- ordered Sn₀.₁₂₅Si₀.₃₇₅Ge₀.₅ (#38): DFT-PBEsol a-axis lattice constant 4.019 angstrom, b 8.067 angstrom, unit cell dimension c 11.38 angstrom
- Ta₂PdSe₆, Cl replacing Se (site 3 of 3) in a sheet, doped with 8.33% chlorine: DFT-PBEsol thickness t measured between outermost atomic centres 3.911 angstrom, mean dopant–neighbour distance over the 3 closest atoms 2.636 angstrom, per-atom area change ΔA/A0 -0.416 %
- YSc2N3 (Immm), (001) surface, 9.8 Å film: DFT-PBE (remark: doubtful: it includes the strain energy of another functional's geometry) E_surf 2.79 J m-2
- SnBiSbTe₄, ultrathin sheet: HSE06@PBE IP 5.16 eV
- thortveitite (scandium pyrosilicate) (#12): DFT-PBE a-axis lattice constant 6.551 angstrom, b 8.578 angstrom, unit cell dimension c 4.733 angstrom; vs experimental value: a = 6.503, b = 8.498, c = 4.682 Å (structure refinement, on the paper's own axes)
- ordered KBa₁.₅Ca₁.₅ (#160): DFT-PBE volumetric mass density 2.250 g/cm^3, ⟨dNN⟩ 4.097 angstrom, a-axis lattice constant 6.831 angstrom, unit cell dimension c 33.44 angstrom, mean nearest-neighbour (NN) distance of calcium for a coordination number of 8 4.168 angstrom
- lead zirconate titanate 50/50 (#99): DFT-PBE theoretical largest energy gap near the Fermi level 1.672 eV, theoretical gap between the highest occupied and lowest unoccupied levels 1.672 eV
- ZrTiCoSi₂ (#119): DFT-PBEsol near-Fermi-level density of states (DOS, window half-width ≈ 0.4 eV) 0.859 states/eV per atom, spin polarization near EF 19.81 %, max. atomic spin moment ms 0.604 μB
- HfWO₄ (#2), (100) face, 15.0 Å thick: DFT (LDA) (remark: doubtful: it includes the strain energy of another functional's geometry) E_surf 2.34 J m-2
- PbCdSe2 (Pmn21), (100) surface, 6.1 Å film: DFT-PBE (remark: doubtful: it includes the strain energy of another functional's geometry) E_surf 0.47 J m-2
- ordered Sn₀.₂₅Si₀.₅Ge₀.₂₅ (#156): DFT-r2SCAN theoretical bandgap 0.00 eV
- BaSrTiMnO₆ (#47): rSCAN (remark: doubtful: it includes the strain energy of another functional's geometry) E_form -2.99 eV per atom
- W₂Mo₂S₇Se (#8), P replacing S (site 4 of 7), on 1 of 14 sublattice sites: PBE+D3(BJ) energy of substitution 1.84 eV
- beta-tungsten diphosphide, (010) face, 22.3 Å thick: PET-OMAD-S (machine-learned potential) E_surf 1.43 J m-2
- ordered MgS₀.₇₅Te₀.₂₅ (#156), (112̄0) face, 4.2 Å thick: DFT-PBEsol E_vac − E_CBM 3.24 eV
- delafossite AgRhO₂ (#166), (112̄0) face, 6.2 Å thick: DFT-HSE06 IP 5.41 eV
- ZrTi₅N₆ (#12), (100) face, 19.2 Å thick: r²SCAN+rVV10 work function Φ 2.90 eV
- ferroelectric LiTaO3 (R3c): DFT-r2SCAN volume 10.5 Å³/atom; vs experimental value: volume 10.56 Å³/atom (diffraction)
- Mg₂Pt₃O₈ (#166), (0001) face, 4.8 Å thick: SevenNet-l3i5 (machine-learned potential) E_surf 0.70 J m-2
- SnGeO4 (Cmmm), (010) surface, 13.3 Å film: PBE+D3 IP 7.42 eV
- Ba₄As₃ (#220), neutral O at an interstitial site, 28-site supercell, μ_As at the As-rich limit: PBE+D3(BJ) (remark: doubtful: it includes the strain energy of another functional's geometry) ΔEf -2.47 eV
- Ru (Fm-3m), neutral Ru interstitial, 27-atom cell, from the pure elements: PET-OMat-S (machine-learned potential) ΔEf 7.05 eV
- BaGaSn4 (P3m1): DFT-r2SCAN (remark: doubtful) near-Fermi-level density of states (DOS, window half-width ≈ 0.4 eV) 0.431 states/eV per atom, enthalpy of mixing ΔH_mix from the P6/mmm end members BaSn₅ and BaGa₅ 27.29 meV atom⁻¹
- HfMoP₂ (#44): PET-MAD-S 1.6 (machine-learned potential) GH 102.6 GPa, isotropic Young's modulus in the Voigt–Reuss–Hill (VRH) scheme 252.3 GPa, Poisson's ratio (Voigt–Reuss–Hill average) 0.230, polycrystalline longitudinal elastic wave velocity vl 5.787 km/s, isotropic aggregate VS 3.428 km/s, ΘD (elastic) 448.6 K